First-principles data

Within BLYP, Sr2YTaO6 (P21/c) (remark: of the electrons alone, at long wavelengths) is found to have an index of refraction of 2.06 and an optical anisotropy Δn of 0.0109.
Ba<sub>2</sub>ZnSi<sub>2</sub>O<sub>7</sub> (C2/c) was studied in r2SCAN+D3 (remark: of the electrons alone, at long wavelengths), where its index of refraction equals 1.73 and its optical anisotropy Δn equals 0.0237.
Within HSEsol, cubic double perovskite Ba<sub>2</sub>YTaO<sub>6</sub> (remark: of the electrons alone, at long wavelengths) is found to have an index of refraction of 2.03 and an optical anisotropy Δn of 0.000.
In experiments on Al2O3 (R-3c), the refractive index is 1.77 (ruby, ruby) and the size of the birefringence is 0.008 (sapphire, single crystal, at 1053 nm). alpha-Al<sub>2</sub>O<sub>3</sub> was studied in DFT (LDA) (remark: of the electrons alone, at long wavelengths), where its index of refraction equals 1.80 and its optical anisotropy Δn equals 0.0111.
When TlBr (Pm-3m) is measured, the refractive index is 2.42 (single crystal, at 589 nm). CsCl-type TlBr (Pm-3m) was studied in DFT-PBE (remark: of the electrons alone, at long wavelengths), where its index of refraction equals 2.39 and its optical anisotropy Δn equals 0.000.
Bi<sub>2</sub>MoO<sub>6</sub> (P2<sub>1</sub>/c) was studied in DFT-PBE (remark: of the electrons alone, at long wavelengths), where its index of refraction equals 2.32 and its optical anisotropy Δn equals 0.0298.
In experiments on LiCl (Fm-3m), the refractive index is 1.662 (NaCl type, at 589 nm, 291 K). Within DFT-PBEsol, rock-salt LiCl (remark: of the electrons alone, at long wavelengths) is found to have an index of refraction of 1.75 and an optical anisotropy Δn of 0.000.
Experimentally, ZnTe (F-43m) has a refractive index of 2.8 (zincblende, at 1030 nm). ZnTe (F-43m) was studied in PBE0 (remark: of the electrons alone, at long wavelengths), where its index of refraction equals 2.70 and its optical anisotropy Δn equals 0.000.
Within DFT-r2SCAN, BiMg2VO6 (Pnma) (on the r2SCAN+D4 structure) (remark: of the electrons alone, at long wavelengths) is found to have an index of refraction of 1.95 and an optical anisotropy Δn of 0.144.
olivine LiMgPO<sub>4</sub> was studied in DFT-r2SCAN (remark: of the electrons alone, at long wavelengths), where its index of refraction equals 1.60 and its optical anisotropy Δn equals 0.0201.
When BN (F-43m) is measured, the refractive index is 2.12 (cubic). When BN (hexagonal layered (hBN), P63/mmc) is measured, the size of the birefringence is 0.9 (single crystal, at 250 nm, optically negative, imaging spectroscopic ellipsometry). Within HSEsol, c-BN (remark: of the electrons alone, at long wavelengths) is found to have an index of refraction of 2.10 and an optical anisotropy Δn of 0.000.
Sr(N<sub>3</sub>)<sub>2</sub> (Fddd) was studied in HSEsol (remark: of the electrons alone, at long wavelengths), where its index of refraction equals 1.69 and its optical anisotropy Δn equals 0.369.
Within BLYP, Ruddlesden-Popper Sr<sub>2</sub>TiO<sub>4</sub> (I4/mmm) (remark: of the electrons alone, at long wavelengths) is found to have an index of refraction of 2.21 and an optical anisotropy Δn of 0.0765.
Within PBE0, Ca2InNbO6 (P21/c) (remark: of the electrons alone, at long wavelengths) is found to have an index of refraction of 2.02 and an optical anisotropy Δn of 0.0207.
Experimentally, CaSi2B2O8 (Pnma) has a refractive index of 1.633 (danburite, at 589 nm) and a size of the birefringence of 0.006 (danburite, single crystal, at 589 nm). danburite (CaSi<sub>2</sub>B<sub>2</sub>O<sub>8</sub>) was studied in HSEsol (remark: of the electrons alone, at long wavelengths), where its index of refraction equals 1.63 and its optical anisotropy Δn equals 0.00498.
In experiments on Si (Fd-3m), the refractive index is 3.44 (bulk). Within DFT-r2SCAN, diamond cubic Si (on the r2SCAN+D4 structure) (remark: of the electrons alone, at long wavelengths) is found to have an index of refraction of 3.42 and an optical anisotropy Δn of 0.000.
When LiF (Fm-3m) is measured, the refractive index is 1.39 (visible spectrum). Within B3LYP, LiF (Fm-3m) (remark: of the electrons alone, at long wavelengths) is found to have an index of refraction of 1.40 and an optical anisotropy Δn of 0.000.
Experimentally, KTiO(AsO4) (Pna21) has a size of the birefringence of 0.0863 (at 1064 nm). KTiO(AsO4) (Pna21) was studied in B3LYP (remark: of the electrons alone, at long wavelengths), where its index of refraction equals 1.79 and its optical anisotropy Δn equals 0.0764.
Within PBE0, SrGa<sub>2</sub>S<sub>4</sub> (Fddd) (remark: of the electrons alone, at long wavelengths) is found to have an index of refraction of 2.15 and an optical anisotropy Δn of 0.204.
orthorhombic LaGaO3 (Pnma) was studied in r2SCAN0 (remark: of the electrons alone, at long wavelengths), where its index of refraction equals 2.04 and its optical anisotropy Δn equals 0.0326.
Experimentally, KZnF3 (Pm-3m) has a refractive index of 1.53 (at 589 nm). perovskite KZnF<sub>3</sub> was studied in RPBE (remark: of the electrons alone, at long wavelengths), where its index of refraction equals 1.52 and its optical anisotropy Δn equals 0.000.
Within DFT (LDA), HgSb4S8 (C2/c) (remark: of the electrons alone, at long wavelengths) is found to have an index of refraction of 3.79 and an optical anisotropy Δn of 0.600.
Within r2SCAN+U with independent particles and HSE06's gap, TbMnO<sub>3</sub> (Pnma) (on the r2SCAN+U structure) (remark: at long wavelengths) is found to have an index of refraction of 2.24 and an optical anisotropy Δn of 0.126.
When KVO3 (Pbcm) is measured, the refractive index is 1.72 (at 589 nm, least principal value) and the size of the birefringence is 0.142. Within PBE+D3, KVO3 (Pbcm) (remark: of the electrons alone, at long wavelengths) is found to have an index of refraction of 1.82 and an optical anisotropy Δn of 0.156.